DFT results

With r²SCAN+rVV10, we obtain for the (100) LiSrAs surface [#62] a surface energy of 0.90 J/m².
Calculations on the (100) Fe₄N₃ surface [#139] with r2SCAN meta-GGA yield a work function of 4.10 eV.
Calculations on Li₂Pd₃B [#212] with r2SCAN meta-GGA yield a volume of 12.9 Å³ per atom. In the lab, it shows a volume of 12.83 Å³/atom (diffraction).
Calculations on LaMg₂Ni₉ [#166] with r2SCAN meta-GGA yield a net magnetic moment of 0.27 μB per atom.
Calculations on ordered Sn₀.₅Si₀.₅O₂ [#141] with r2SCAN meta-GGA yield a net magnetic moment of 0.00 μB per atom.
With HSE06 hybrid DFT, we obtain for Ca12Si3O16(OH)4 [P21212] a computed band gap of 5.71 eV.
With r²SCAN0, we obtain for CdPd₇BrF₁₅ [#146] a density of 6.38 g/cm³.
Calculations on HgMo₂Te₄ [#164] with HSE06+D3 yield a volume of 23.6 Å³ per atom.
With r²SCAN+rVV10, we obtain for the (11-21) surface of Cd(SH)Br [P63mc] a surface energy of 0.32 J/m².
Calculations on Cu₃WSbSe₃ [#160] with r2SCAN meta-GGA yield a net magnetic moment of 0.00 μB per atom.
With r2SCAN meta-GGA, we obtain for Mo5SiAs2 [I4/mcm] a shear modulus of 82 GPa and a Young's modulus of 219 GPa.
Calculations on LiCaYMg₃N₄ [#1] with r2SCAN meta-GGA yield a formation energy of -1.08 eV per atom.
With r2SCAN meta-GGA, we obtain for NaSbS₂ [#1] a formation energy of -0.79 eV per atom.
Calculations on La₄Y₂Cu₃P₃O₆ [#63] with HSE06 hybrid DFT yield a computed least direct gap of 1.16 eV and a computed band gap with spin-orbit coupling of 1.14 eV.
With r2SCAN meta-GGA, we obtain for Re₃TcC₂ [#31] a formation energy of -0.09 eV per atom.
Calculations on the (01-12) surface of delafossite AgScO2 [R-3m] with r2SCAN meta-GGA yield a surface energy of 0.85 J/m².
Calculations on Zn16SnSi15N32 [P1] with r²SCANh yield a volume of 10.4 Å³ per atom.
With r2SCAN meta-GGA, we obtain for Ag₄CdO₅ [#87] a bulk modulus of 150 GPa.
With r2SCAN meta-GGA, we obtain for LaPaO₄ [#141] a computed band gap of 3.28 eV.
With r2SCAN meta-GGA, we obtain for the (101̄0) Mo₂SiC surface [#194] a work function of 4.48 eV.
With r²SCAN+rVV10, we obtain for the (112̄0) Nb₅Ge₃C surface [#193] a work function of 4.57 eV.
With r2SCAN meta-GGA, we obtain for the (0001) Hf₃Sn₂C₂ surface [#164] a work function of 5.17 eV.
Calculations on the (210) surface of VCoP [Pnma] with r2SCAN meta-GGA yield a work function of 4.51 eV.
Calculations on the (110) Y₃AlO₆ surface [#36] with r2SCAN meta-GGA yield a surface energy of 1.14 J/m².
With r2SCAN meta-GGA, we obtain for Ca3V2O8 [R-3c] a computed band gap of 3.87 eV. Experiment gives Ca3V2O8 (R3c) an optical gap of 3.5 eV (fundamental absorption boundary, optical absorption).
Calculations on Ni₆V₂O₉ [#2] with HSE06 hybrid DFT yield a computed band gap of 2.97 eV.
With r2SCAN meta-GGA, we obtain for Fe5Co3 [Im-3m] a bulk modulus of 206 GPa.
With r²SCAN+rVV10, we obtain for Rb₂CdO₂ [#60] a formation energy of -1.29 eV per atom.
Calculations on Bi₇SnSi₅O₂₀(AsO₄) [#1] with derived from HSE06, and from the study of self-trapping (r²SCAN, with the carrier's self-interaction removed), with any spin-orbit correction yield a computed band gap, with any spin-orbit shift, less the depth of the self-trapped hole's level of 1.21 eV.
With r²SCAN+D4, we obtain for Li₂H₄TeO₆ [#15] a volume of 8.3 Å³ per atom.
With r2SCAN meta-GGA, we obtain for YMgCu₄ [#216] a bulk modulus of 103 GPa.
With r2SCAN meta-GGA, we obtain for the (101̄) Hf₄Pt₂In₅ surface [#10] a surface energy of 1.10 J/m².